{"formula": "LiS2Y", "sg": "P-3m1", "xc": "WC", "volume [Å³/atom]": 20.1}
{"formula": "TlSnI3", "sg": "R-3", "xc": "PET-OMat-S (machine-learned potential)", "volume [Å³/atom]": 47.6}
{"formula": "BaCu2", "sg": "P6/mmm", "xc": "r2SCAN", "volume [Å³/atom]": 24.6}
{"formula": "Zr2N2O", "sg": "I4/mmm", "xc": "LAK", "volume [Å³/atom]": 18.1}
{"formula": "MgS3Sr2", "sg": "P-3m1", "xc": "vdW-DF-C09", "volume [Å³/atom]": 23.6}
{"formula": "AgCdI3", "sg": "C2/m", "xc": "SevenNet-0+D3(BJ) (machine-learned potential)", "volume [Å³/atom]": 34.3}
{"formula": "MgPd2Cu", "sg": "Fm-3m", "xc": "LDA", "volume [Å³/atom]": 13.6}
{"formula": "half-Heusler NbRuSb", "xc": "r2SCAN", "volume [Å³/atom]": 19.5}
{"formula": "BiCd2ClI2Mg", "sg": "Pm", "xc": "HSE06", "volume [Å³/atom]": 39.8}
{"formula": "CGeSi2", "sg": "P-4m2", "case": "at p = 5 GPa", "xc": "r2SCAN+D3(BJ)-ATM", "volume [Å³/atom]": 14.4}
{"formula": "Au2InPt", "sg": "P4/mmm", "xc": "LDA", "volume [Å³/atom]": 16.8}
{"formula": "Al6PAs5", "sg": "P-4m2", "case": "at 2 GPa", "xc": "r2SCAN", "volume [Å³/atom]": 21.9}
{"formula": "indium monotelluride (InTe)", "sg": "R-3m", "case": "-1.6% (0001) biaxial strain", "xc": "r2SCAN+rVV10", "volume [Å³/atom]": 35.3, "experiment": "unstrained InTe (Fm-3m): volume 29.22 Å³/atom (diffraction)"}
{"formula": "Bi2CdGe", "sg": "I-42d", "xc": "PET-MAD-S 1.6 (machine-learned potential)", "volume [Å³/atom]": 35.0}
{"formula": "AlAs2GaIn2P2", "sg": "Cm", "xc": "GFN1-xTB (tight binding)", "volume [Å³/atom]": 23.9}
{"formula": "cadmium bromide (CdBr2)", "sg": "R-3m", "xc": "rVV10", "volume [Å³/atom]": 29.5}
{"formula": "Zn6HfO8", "sg": "Fm-3m", "xc": "PBEsol", "volume [Å³/atom]": 10.7}
{"formula": "diniobium carbide (Nb2C)", "sg": "P-3m1", "case": "-3.6% axial strain in the [0001] direction", "xc": "HSE06", "volume [Å³/atom]": 13.6}
{"formula": "Au3Ta", "sg": "Pmmn", "xc": "HSE06", "volume [Å³/atom]": 17.2}
{"formula": "CdHgTe4Zn2", "sg": "P-42m", "xc": "Stillinger-Weber (force field)", "volume [Å³/atom]": 31.0}
{"formula": "Ge3NiSr", "sg": "I4mm", "xc": "LDA", "volume [Å³/atom]": 18.0}
{"formula": "ilmenite cadmium metastannate", "sg": "R-3", "case": "-0.75% axial strain in the [11-20] direction", "xc": "MACE-MPA-0 (machine-learned potential)", "volume [Å³/atom]": 13.5}
{"formula": "Rb2TlPO4", "sg": "I-42m", "xc": "r2SCAN", "volume [Å³/atom]": 19.6}
{"formula": "Ag2AuIn", "sg": "P4/mmm", "xc": "revTPSS", "volume [Å³/atom]": 17.8}
{"formula": "Ag2HgSiTe4", "sg": "I-42m", "xc": "HSE06", "volume [Å³/atom]": 31.7}
{"formula": "AsI6Li2Tl", "sg": "R-3", "case": "+1% axial strain in the [0001] direction", "xc": "PBEsol", "volume [Å³/atom]": 36.1}
{"formula": "Co2NiGe2", "sg": "R3m", "xc": "PBEsol", "volume [Å³/atom]": 11.7}
{"formula": "InMg2Ta", "sg": "P4/mmm", "xc": "PBEsol", "volume [Å³/atom]": 19.1}
{"formula": "GeRu2Sb", "sg": "Pmc21", "xc": "SOGGA11", "volume [Å³/atom]": 17.0}
{"formula": "AsGa3P2", "sg": "I-4m2", "case": "-1% (001) biaxial strain", "xc": "PET-OMat-S (machine-learned potential)", "volume [Å³/atom]": 21.5}
{"formula": "Ag5Cu3", "sg": "P4/mmm", "xc": "PBEsol", "volume [Å³/atom]": 14.7}
{"formula": "CdSeTe3Zn3", "sg": "Amm2", "case": "+0.5% (010) biaxial strain", "xc": "Stillinger-Weber (force field)", "volume [Å³/atom]": 28.4}